DFT results

PBE+D3(BJ) predicts that 2H-WSe₂ (remark: without LO-TO splitting) has a top zone-centre optical mode of 306 cm-1. As measured, it has a highest zone-centre phonon of 310 cm⁻¹ (resonant Raman scattering).

PBE gives orthorhombic Cs₃Cl₂Br [Immm] a lowest zone-center optical phonon frequency (negative if imaginary) of 36.39 cm-1 and an ε∞ (isotropic average) of 2.413.